DFT results

Compound; Space group; System; Theory; Volume per atom [Å³ per atom]; experimental value
Ir2CuAl; Fm-3m; -; HSE06; 13.1; -
Mg2Zn4Se5Te; P3m1; -; r2SCAN; 24.9; -
high-pressure clinoenstatite (MgSiO3); C2/c; -; PET-OMat-S (machine-learned potential); 10.5; MgSiO3 (Pbca): volume = 10.41 Å³/atom (diffraction)
wurtzite BeS; -; -; MACE-MPA-0+D3(BJ) (machine-learned potential); 14.3; -
SiO2; P1; -; PET-OMat-S (machine-learned potential); 17.5; volume = 14.74 Å³/atom (diffraction)
Al3B3As4Sb2; P3m1, No. 156; biaxially strained by +1.5% in the (0001) plane; SevenNet-l3i5+D3(BJ) (machine-learned potential); 19.5; -
InGaGe2O7; Imma; -; MACE-MPA-0 (machine-learned potential); 10.4; -
powellite (MoCaO4); -; biaxially strained by +0.5% in the (110) plane; r2SCAN; 13.0; unstrained MoCaO4 (I41/a): volume = 12.99 Å³/atom (298 K, diffraction)
SnGeSSe; R3m, No. 160; -; SCAN+rVV10; 23.9; -
hexagonal-diamond Ge; P63/mmc, No. 194; uniaxial [1-100] strain of +1.5%; r2SCAN; 23.0; unstrained Ge (Fd-3m): volume = 22.63 Å³/atom (diffraction)
As4O2SeS3; P1, No. 1; -; HSE06+D3(BJ); 19.8; -
CdIn2PbO6; R3; -; r2SCAN; 13.3; -
Al2InNP2; Cm, No. 8; -; r2SCAN; 18.0; -
Mg2LiNaI6; Cm, No. 8; -; r2SCAN+D3(BJ); 36.4; -
TaPt2; Immm; -; HSEsol; 15.4; TaPt2 (Cmcm): volume = 15.90 Å³/atom (diffraction)
Al2NP; P3m1, No. 156; -; BLYP; 16.0; -
WMo2S5Te; P3m1; -; HSE06+D3(BJ); 17.5; -
ZnCo2Ge2; P-3m1, No. 164; -; PET-OMat-S (machine-learned potential); 13.7; -
GeSn5C2; P3m1, No. 156; -; LDA; 21.4; -
WNb4; I4/m, No. 87; -; HSE06; 17.4; -
NaYOsH6; F-43m; at 8 GPa; PBEsol; 8.6; -
AsGaO2S; P4mm, No. 99; -; LDA; 13.7; -
CuLaMg; P4/nmm, No. 129; -; optB88-vdW; 23.6; -
Ru2ZrSi; Fm-3m, No. 225; uniaxial [001] strain of -2%; PBEsol; 14.4; -